DFT results

| Crystal | Space group | Theory | Electronic part of the relative permittivity at the r²SCAN level | lab value |
|---|---|---|---|---|
| Ag4HgGe2S7 | Cc | DFT (r2SCAN) | 7.19 | - |
| Cs₃LaF₆ | P2₁/c, monoclinic | DFT (r2SCAN) | 2.14 | - |
| K3BiTe3 | P213 | DFT (r2SCAN) | 5.42 | - |
| rhombohedral Sb2Se3 | R-3m | DFT (r2SCAN) | 22.94 | Sb2Se3 (Sb2S3 type, Pnma): electronic permittivity = 15.1 (single crystal, along c, 300 K, infrared reflectivity) |
| B3 beryllium selenide | - | DFT (r2SCAN) | 5.57 | electronic permittivity = 6.1 |
| Mg3TeSe2 | Cc | DFT (r2SCAN) | 4.55 | - |
| Sc₂₄Al₄₀O₉₅S | P1, triclinic | DFT (r2SCAN) | 3.74 | - |
| BaPb(BO₃)₂ | R-3, rhombohedral | DFT (r2SCAN) | 3.56 | - |
| Cd₄TeSe₃ | P-43m, cubic | DFT (r2SCAN) | 6.86 | - |
| MgSbO₂Cl | P2₁/m, monoclinic | DFT (r2SCAN) | 4.07 | - |
| BaZn2O3 | Immm | DFT (r2SCAN) | 4.37 | - |
| Ca2PbSi3O9 | P-1 | DFT (r2SCAN) | 3.14 | - |